Calculated properties

Compound & Space group & Case & Theory & Remark & Result & experimental value \\
\hline
BiSbSTe$_2$ & - & two-dimensional structure, +1.5% biaxial strain in its plane & PBEsol & doubtful & electron affinity 4.6 eV & - \\
Cs2Ba2Cl3I3 & Pmmm & - & PBE & - & calculated density 3.192 g/cm³; mean NN distance 3.411 Å; a-axis length 5.979 Å; b 6.506 Å; c 13.74 Å; avg. NN distance at the Ba site (6 neighbors) 3.226 Å & - \\
cubic ZnAgCu$_2$ & Fm$\bar{3}$m & - & r2SCAN & - & lowest ω$_{opt}$(Γ) (< 0 if imaginary) 143.4 1/cm & - \\
Sc$_2$Se$_2$Te & - & two-dimensional structure, -0.75% biaxial strain in its plane & BLYP & - & calculated VBM–CBM gap 0.6 eV & - \\
half-Heusler TiCoSb & F-43m & +2.4% uniaxial strain along [110] & PBEsol & - & average volume per atom 17 Å3/atom & - \\
Mg4SeTe3 & P-4m2 & - & PBE & without LO-TO splitting & highest Γ-point phonon frequency 296 1/cm & - \\
rhombohedral Ga$_2$CoFe$_3$V$_2$ & R3m & - & MACE-MPA-0 (machine-learned potential) & without LO-TO splitting & highest Γ-point phonon frequency 264 1/cm & - \\
ThInTe & P4/nmm & - & PET-OMat-S (machine-learned potential) & - & lowest ω$_{opt}$(Γ) (< 0 if imaginary) 50.85 1/cm & - \\
rhombohedral Ti$_2$Hf$_2$CN$_3$ & R3m & - & PBE & - & heat of formation -1.5 eV/atom & - \\
TiVO4 & P-421m & +3% uniaxial strain along [110] & PBEsol & - & DOS near E$_F$ (about ±0.4 eV) 0.384 states/eV per atom; electron spin polarization in an energy window around E$_F$ 80.79 %; largest local spin magnetic moment μ$_{spin}$ 0.829 Bohr magnetons; E$_{strain}$ 9.833 meV/atom; uniaxial stress (tension positive) 10.16 GPa & - \\
antifluorite dimagnesium plumbide & - & +3% uniaxial strain along [001] & PET-OMat-S (machine-learned potential) & - & lowest ω$_{opt}$(Γ) (< 0 if imaginary) 155.4 1/cm & - \\
scheelite-type silver pertechnetate & - & - & LDA & - & calculated direct band gap 1.129 eV & - \\
In2Ga2PBi3 & Pmm2 & - & PBEsol & - & DOS near E$_F$ (about ±0.2 eV) 0.105 states/eV per atom & - \\
VWSi4 & Amm2 & - & PET-OMat-S (machine-learned potential) & without LO-TO splitting & highest Γ-point phonon frequency 388 1/cm & - \\
cubic Ni$_{20}$Pr$_3$Ge$_6$ & Fm$\bar{3}$m & - & PBE & - & average volume per atom 14 Å3/atom & - \\
rhombohedral ordered In$_{0.5}$GaAl$_{0.5}$O$_3$ & R3 & -3% uniaxial strain along [11-20] & HSE06@PBE & - & calculated direct band gap 4.404 eV & - \\
orthorhombic ordered Hg$_{0.5}$Cd$_{0.5}$S$_{0.5}$Se$_{0.5}$ & Pmm2 & - & PBE & - & calculated density 6.198 g/cm³; mean NN distance 2.615 Å; a-axis length 4.315 Å; b 4.322 Å; c 6.093 Å; avg. NN distance at the Hg site (4 neighbors) 2.655 Å & - \\
monoclinic ordered Sn$_{1.5}$Ge$_{1.5}$N$_4$ & C2 & +1% uniaxial strain along [100], other dimensions held & r2SCAN & - & average electron effective mass 0.14 m₀ & - \\
orthorhombic ordered Ba$_{0.5}$Ca$_{0.5}$TiO$_3$ & Pmm2 & +1.5% uniaxial strain along [010] & PBE & - & average volume per atom 13 Å3/atom & - \\
rhombohedral SnPb$_6$S$_7$ & R$\bar{3}$ & -1% uniaxial strain along [11-20] & PET-OMAD-S (machine-learned potential) & - & average volume per atom 25 Å3/atom & - \\
h-BN & P63/mmc & -2.4% uniaxial strain along [1-100] & LDA & - & average volume per atom 9 Å3/atom & unstrained BN (P63/mmc): volume 9.04 Å³/atom (diffraction) \\
orthorhombic FeHgBO$_4$ & Ccc2 & - & r2SCAN & - & largest local spin magnetic moment μ$_{spin}$ 3.980 Bohr magnetons & - \\
rhombohedral zinc tin trioxide & R32 & -1.2% biaxial strain in the (0001) plane & rigid-ion Morse (force field) & - & E$_{strain}$ 3.230 meV/atom; average in-plane stress (tensile positive) -3.942 GPa & - \\
orthorhombic ordered Ta$_{0.5}$Nb$_{0.5}$P & Imm2 & -0.5% uniaxial strain along [010] & MACE-MPA-0 (machine-learned potential) & - & average volume per atom 15 Å3/atom & - \\